DFT results

SevenNet-l3i5 (machine-learned potential) gives SrCaZr2O6 (I-42m) (-1% uniaxial strain along [001]) an energy relative to the unstrained cell of 1.392 meV/atom and a uniaxial stress, positive in tension of -3.225 GPa.
MACE-MPA-0 (machine-learned potential) gives Si4CGe3 (Amm2) a volume of 19 Å³/atom.
When CdS (phase not stated) is measured, the electron mass is 0.21 m_e (weighted average over directions). GGA-PBEsol gives CdS (P63mc) an electron effective mass of 0.11 m_e.
In experiments on WN (P-6m2) at ambient pressure, the volume is 10.23 Å³/atom (diffraction). SevenNet-0 (machine-learned potential) gives delta-WN (#187) (at a pressure of 8 GPa) a volume of 10 Å³/atom.